## SnNbS₃Se (space group Pm, No. 6)
r2SCAN+rVV10 results
length of lattice vector a: 5.891 Å
length of lattice vector b: 3.594 Å
unit cell dimension c: 6.523 Å
crystallographic density Dx: 4.650 g cm⁻³
average nearest-neighbour interatomic distance: 2.486 Å
mean shortest distance from S to any other atom: 2.449 Å

## 2H delafossite AlCuO₂, Pb substitutional on Al (Pb_Al), 25% Pb doping
r²SCAN results
length of lattice vector a: 2.963 Å
unit cell dimension c: 11.74 Å
avg. dopant–NN distance (6 neighbors): 2.313 Å
relative variation of the volume per atom: 12.71 %

## IrCa₂B (space group R3m, No. 160)
r²SCAN results
length of lattice vector a: 3.668 Å
unit cell dimension c: 23.27 Å

## ordered Rb₀.₈K₀.₂H (space group R3̄m, No. 166)
r²SCAN results
length of lattice vector a: 4.194 Å
unit cell dimension c: 51.48 Å

## Cs2PaF7 (space group C2/c)
r²SCAN results
length of lattice vector a: 14.45 Å
length of lattice vector b: 7.305 Å
unit cell dimension c: 8.302 Å
crystallographic density Dx: 5.668 g cm⁻³
average nearest-neighbour interatomic distance: 2.352 Å
interaxial angle β in the conventional cell: 122.6 deg
experiment: a = 14.937, b = 7.27, c = 8.266 Å (X-ray diffraction, on the paper's own axes)

## 8H-SiC
r²SCAN results
length of lattice vector a: 3.079 Å
unit cell dimension c: 20.14 Å
experiment: a = 3.079, c = 20.147 Å (8H1 (ccch stacking))

## T-NbYO₄, Mn substitutional on Nb (Mn_Nb), 1 out of 10
HSE results
length of lattice vector a: 5.170 Å
unit cell dimension c: 11.01 Å
avg. dopant–NN distance (4 neighbors): 1.693 Å
relative variation of the volume per atom: -0.399 %

## ZrSiO₄ (space group I4₁/amd, No. 141), Bi substitutional on Si (Bi_Si), 1 out of 8
HSE results
length of lattice vector a: 6.650 Å
unit cell dimension c: 6.123 Å
avg. dopant–NN distance (4 neighbors): 2.019 Å
relative variation of the volume per atom: 3.660 %

## Al₂Pt₂MgCa (space group P3̄m1, No. 164), In substitutional on Al (In_Al), 1 out of 12
r²SCAN results
length of lattice vector a: 4.401 Å
unit cell dimension c: 6.773 Å
avg. dopant–NN distance (7 neighbors): 2.944 Å
relative variation of the volume per atom: 0.101 %

## ZnTi₃N (space group R3̄m, No. 166)
r²SCAN results
length of lattice vector a: 5.779 Å
unit cell dimension c: 7.076 Å
crystallographic density Dx: 5.428 g cm⁻³
average nearest-neighbour interatomic distance: 2.212 Å
average bond length from N to its 6 closest atoms: 2.043 Å

## Ta₂Se₃ (space group P2₁/m, No. 11)
r²SCAN results
length of lattice vector a: 6.608 Å
length of lattice vector b: 3.425 Å
unit cell dimension c: 9.277 Å
crystallographic density Dx: 9.780 g cm⁻³
average nearest-neighbour interatomic distance: 2.574 Å
interaxial angle β in the conventional cell: 104.4 deg
experiment: a = 6.495, b = 3.408, c = 9.206 Å (cell quoted from ICSD 42982, on the paper's own axes), density 10.04 g/cm³ (Mo2S3 type, X-ray density, X-ray diffraction)

## ZnCsAs (space group P6₃/mmc, No. 194)
r²SCAN results
length of lattice vector a: 4.251 Å
unit cell dimension c: 11.82 Å

## ordered Cd₀.₂₅Zn₀.₇₅O (space group I4̄2m, No. 121), Ga substitutional on Cd (Ga_Cd), 1 out of 4
r²SCAN results
length of lattice vector a: 4.667 Å
unit cell dimension c: 9.247 Å
avg. dopant–NN distance (4 neighbors): 1.889 Å
relative variation of the volume per atom: -1.456 %

## Al6As5Sb (space group P3m1), Hg substituting for Al (site 6 of 6), 1 in 24
r²SCAN results
length of lattice vector a: 4.072 Å
unit cell dimension c: 20.12 Å
avg. dopant–NN distance (4 neighbors): 2.614 Å
relative variation of the volume per atom: 0.671 %

## SC16 GaAs (space group Pa3̄, No. 205), vanadium substitutional on Ga, 1 out of 16
r²SCAN results
length of lattice vector a: 6.960 Å
avg. dopant–NN distance (4 neighbors): 2.497 Å
relative variation of the volume per atom: -0.175 %

## ordered Cd₀.₈Hg₀.₂Se₀.₂Te₀.₈ (space group I4̄, No. 82), As substitutional on Te (As_Te), 1 out of 12
r²SCAN results
length of lattice vector a: 10.21 Å
unit cell dimension c: 6.401 Å
avg. dopant–NN distance (4 neighbors): 2.590 Å
relative variation of the volume per atom: -1.600 %

## CuRh₃ (space group C2/m, No. 12)
r²SCAN results
length of lattice vector a: 5.301 Å
length of lattice vector b: 5.301 Å
unit cell dimension c: 8.015 Å

## K2NiCl4 (space group I4/mmm)
r²SCAN results
length of lattice vector a: 4.834 Å
unit cell dimension c: 15.38 Å
crystallographic density Dx: 2.575 g cm⁻³
average nearest-neighbour interatomic distance: 2.614 Å
shortest interatomic distance: 2.407 Å

## AlZnFe₂ (space group I4̄m2, No. 119), Ag substitutional on Zn (Ag_Zn), 1 out of 9
r²SCAN results
length of lattice vector a: 3.674 Å
unit cell dimension c: 7.613 Å
avg. dopant–NN distance (12 neighbors): 2.666 Å
relative variation of the volume per atom: 1.069 %

## InGa2As3 (space group P1)
r²SCAN results
length of lattice vector a: 5.814 Å
length of lattice vector b: 7.101 Å
unit cell dimension c: 8.220 Å

## LiRbTeCl₆ (space group P312, No. 149)
r²SCAN results
length of lattice vector a: 6.645 Å
unit cell dimension c: 7.358 Å

## ordered IrIn₀.₅Ga₀.₅ (space group P4/mmm, No. 123), Pb substitutional on Ga (Pb_Ga), 1 out of 8
r²SCAN results
length of lattice vector a: 3.001 Å
unit cell dimension c: 6.942 Å
avg. dopant–NN distance (8 neighbors): 2.709 Å
relative variation of the volume per atom: 2.144 %

## GaAlS2Se (space group Cm)
r²SCAN results
length of lattice vector a: 12.43 Å
length of lattice vector b: 3.753 Å
unit cell dimension c: 5.477 Å

## Mg2Ir2Al (space group Immm)
r²SCAN results
length of lattice vector a: 3.857 Å
length of lattice vector b: 5.589 Å
unit cell dimension c: 7.777 Å
crystallographic density Dx: 9.112 g cm⁻³
average nearest-neighbour interatomic distance: 2.577 Å
shortest interatomic distance: 2.450 Å